compound	symmetry	expt.	functional	volume per atom [A^3/atom]
LaYI2Cl4	R32, no. 155	-	HSE06 hybrid DFT	46.1
NpS2	P-3m1, no. 164	-	r²SCAN+rVV10	27.2
VAl4	P21/m	-	r2SCAN meta-GGA	14.8
Na23Sb7S32	C2	-	r2SCAN meta-GGA	24.2
K17Na12	I-43m, no. 217	-	r2SCAN meta-GGA	58.7
Sc2ZrMoN4	Pmmn, no. 59	-	r2SCAN meta-GGA	11.0
Sr3Sc4O9	R3, no. 146	-	r2SCAN meta-GGA	13.7
B2TeO6	P-1, no. 2	-	r²SCAN+D4	10.7
RaBe2As2	P-3m1, no. 164	-	r2SCAN meta-GGA	21.6
GaVO4	C2221, no. 20	-	r2SCAN meta-GGA	18.2
NaBa2La2Zn12	I4/mmm, no. 139	-	r2SCAN meta-GGA	24.0
Ta2O5	Pnma, no. 62	Ta2O5 (Pmmm): volume 12.73 Å³/atom (diffraction)	r2SCAN meta-GGA	17.8